Simulation summary

WC gives the (010) surface of Cd2ZnSeTe2 (Cmc21) (7.6 Å film) a conduction band minimum below the vacuum level of 3.93 eV. HSE06 gives monoclinic CsSnCl3(001) surface (7.7 Å film) a conduction band minimum below the vacuum level of 2.52 eV. Experimentally, CsSnCl3 (Pm-3m) has an electron affinity of 3.47 eV (film, IPES aligned with DFT DOS). r2SCAN predicts that Y2SnN (P63/mmc) has a ΔHf of -1.32 eV per atom. LDA predicts that MgCu2Zn4(0001) surface (R-3m, no. 166) (18.5 Å film) has an electronic DOS in a window of about ±0.2 eV centered on the Fermi energy of 0.284 states/eV per atom. PBEsol predicts that GdSi(010) surface (Pnma, no. 62) (3.8 Å film) has a conduction band minimum below the vacuum level of 2.98 eV. HSE06 predicts that ZrPt6Zn5(010) surface (Cmmm, no. 65) (12.0 Å film) has an electronic DOS in a window of about ±0.2 eV centered on the Fermi energy of 0.357 states/eV per atom. MACE-MPA-0 (machine-learned potential) predicts that Mn5Cr3Co4Ge4 (P-43m, no. 215) has a volume per atom of 12.0 Å³/atom. PBEsol predicts that Rh4Pt5Zn(110) surface (P4/mmm, no. 123) (3.9 Å film) has a work function of 5.55 eV.